## Mg2Gd3In (space group Cmmm, #65)
BEEF-vdW results
net spin moment: 3.72 μ_B/atom

## LaLuK2F8 (space group P4/mmm, #123)
BEEF-vdW results
calculated smallest direct gap: 6.228 eV

## W2MoS2Se2Te2 (space group P3m1, #156), biaxially strained by -1.5% in the (0001) plane
LDA results
remark: doubtful: the gap is so narrow that the bands may be crossed or inverted
calculated smallest direct gap: 0.485 eV

## WAs (space group I4_1md, #109)
PBEsol results
remark: without LO-TO splitting
ω_max(Γ): 280 cm-1

## Zr6C (space group P-31m, #162)
HSEsol results
electronic density of states near the Fermi level (within about 0.2 eV): 0.504 states/eV per atom
Hill-averaged shear modulus G_H: 65.17 GPa
E_VRH: 163.5 GPa
c11: 201.5 GPa
c12: 64.47 GPa
c13: 65.82 GPa

## platinous sulfide (space group P4_2/m, #84), biaxially strained by -1% in the (100) plane
HSE06 results
V/N: 16.8 A^3/atom
expt.: unstrained PtS (P42/mmc): volume = 18.36 Å³/atom (diffraction)

## ordered KFeAl0.5Ga0.5H6 (space group C2, #5), (001) in-plane biaxial strain of +3%, no out-of-plane cell relaxation
HSE06 results
calculated energy gap: 3.46 eV

## V5InC2 (space group Immm, #71)
HSE06 results
electronic density of states near the Fermi level (within about 0.2 eV): 0.332 states/eV per atom